DFT results

- β-InSe (space group P63/mmc), sheet, 3 layers: PET-OMAD-S+D3(BJ) (machine-learned potential) cleaving energy 0.51 J/m2
- RuNiGe2(001) surface (space group P2_1/m, monoclinic), t_film = 18.9 Å: DFT (r2SCAN) near-Fermi-level density of states (DOS, window half-width ≈ 0.2 eV) 0.367 states/eV per atom
- ordered W0.5Mo0.5Pt (space group Pmm2, orthorhombic): MACE-MPA-0 (machine-learned potential) enthalpy of formation -0.29 eV per atom
- cobalt tetraboride(010) surface (space group Pnnm, orthorhombic), t_film = 5.3 Å: DFT (PBEsol) work function φ 5.62 eV
- TiMoFe2(110) surface (space group P4/mmm, tetragonal), t_film = 6.3 Å: DFT (PBE) ⟨d_NN⟩ 2.501 Å, film thickness (nucleus to nucleus) 4.389 Å, smallest interatomic separation 2.414 Å
- Na6TlBi (space group R-3m, rhombohedral), neutral missing Na atom (VNa) (next to 1 Bi, 10 Na and 3 Tl), supercell size: 32 atoms, reference: pure elements: DFT (PBE) (remark: doubtful: it includes the strain energy of another functional's geometry) formation energy E_f 0.39 eV
- tantalum pentoxide(100) surface (space group Pmmn, orthorhombic), t_film = 9.6 Å: HSE06@PBE theoretical minimum vertical band gap 4.366 eV [measured: bulk Ta2O5 (Amm2): band gap 4.0 eV (powder, diffuse reflectance)]
- Hf2N2O (space group I4/mmm, tetragonal): DFT (r2SCAN) enthalpy of formation -2.54 eV per atom
- PbCdSSe(11-20) surface (space group R3m, rhombohedral), t_film = 6.1 Å: DFT (r2SCAN) surface formation energy 0.37 J/m2
- AlN (space group F-43m): RPBE (remark: doubtful: it includes the strain energy of another functional's geometry) enthalpy of formation -1.36 eV per atom [measured: AlN (P63mc): formation enthalpy -318 kJ/mol, or -1.65 eV/atom (298 K, Kubaschewski thermochemical tables)]
- C15 ZrMo2, Ta on the Mo site (TaMo), 1 out of 16: DFT (PBEsol) near-Fermi-level density of states (DOS, window half-width ≈ 0.4 eV) 0.635 states/eV per atom
- Al6P5N (space group P31m, trigonal), neutral missing Al atom (VAl) (site 1 of 3), 36-atom host supercell: vdW-DF (remark: doubtful: the moment doesn't fit the electron count, so bands are partly filled on this k-mesh) net magnetic moment of the simulation cell (spin only) 1.258 μB, maximum local spin moment 0.448 μB
- 1T-hafnium disulfide, isolated sheet, 2-layer stack: rev-vdW-DF2 electron affinity (EA) 5.35 eV
- triclinic ruthenium tetraphosphide, neutral missing P atom (VP) (site 6 of 6), 30-atom host supercell: PW91 (remark: doubtful) net magnetic moment of the simulation cell (spin only) 0.331 μB, maximum local spin moment 0.141 μB
- cobalt disilicide, film with its surfaces parallel to the (110) planes, ~8 Å thick: DFT (PBEsol) work function φ 5.04 eV
- Au3CdSn (space group P3m1, trigonal): DFT (PBEsol) cell length a 4.580 Å, c-axis length 5.686 Å, volumetric mass density 13.22 g/cm3, ⟨d_NN⟩ 2.781 Å, average distance from Sn to its 11 nearest neighbors 3.070 Å
- In5GaSb2As4 (space group Pm, monoclinic): DFT (PBE) average distance from Sb to its 4 nearest neighbors 2.805 Å
- ZnO (space group F-43m), (110) surface, 4.8 Å film: PBEsol+D3 ionization energy 5.63 eV [measured: ZnO (P63mc): ionisation energy 7.82 eV (photothreshold)]
- SrTiNi2Sb2(11-20) surface (space group R3m, rhombohedral), t_film = 8.6 Å: DFT (PBE) ionization energy 3.72 eV
- CsAg4Se3 (space group P4/mmm, tetragonal), N on the Se site (NSe) (4-fold site), 1 out of 12: vdW-DF-C09 near-Fermi-level density of states (DOS, window half-width ≈ 0.4 eV) 0.445 states/eV per atom
- Si2GeO6 (space group C222): DFT (r2SCAN) volume 14.5 Å³/atom
- L21 NbRu2Al: optB88-vdW near-Fermi-level density of states (DOS, window half-width ≈ 0.2 eV) 0.080 states/eV per atom
- PdAuSn8(010) surface (space group C222, orthorhombic), t_film = 17.3 Å: optB88-vdW work function φ 4.22 eV
- ordered GaTe0.25Se0.5S0.25 (space group P2/m, monoclinic), isolated sheet, 1-layer: PBE+D3(BJ) (remark: doubtful) ionization energy 5.60 eV
- NbGe2 (space group P6222), (0001) surface, 11.4 Å film: PBE+rVV10L work function φ 4.32 eV
- VNbO4 (space group I-4m2): DFT (PBE) cell length a 3.885 Å, c-axis length 9.845 Å, volumetric mass density 4.647 g/cm3, ⟨d_NN⟩ 1.987 Å, smallest interatomic separation 1.982 Å
- NaMo3Se3(0001) surface (space group P6_3/m, hexagonal), t_film = 4.5 Å: PW91 (remark: doubtful) work function φ 3.97 eV
- B2S2Te, neutral B antisite on the Te site (BTe) in a sheet, 35-atom host supercell: DFT (PBE) (remark: doubtful) work function φ 3.80 eV
- BaSrInTaO6 (space group I4/mmm, tetragonal): DFT (PBE) (remark: doubtful) directional harmonic mean hole mass ⟨1/m_h*⟩⁻¹ 0.662 m₀
- cadmium gallium selenide (space group P-42m, tetragonal): WC enthalpy of formation -0.57 eV per atom
- ordered InP0.5Sb0.5 (space group R3m, rhombohedral): DFT (PBE) (remark: doubtful: it includes the strain energy of another functional's geometry) enthalpy of formation -0.11 eV per atom
- NbSi4C5 (space group Cm, monoclinic), P on the C site (PC) (next to 4 Si), 1 out of 25: DFT (PBEsol) near-Fermi-level density of states (DOS, window half-width ≈ 0.4 eV) 0.233 states/eV per atom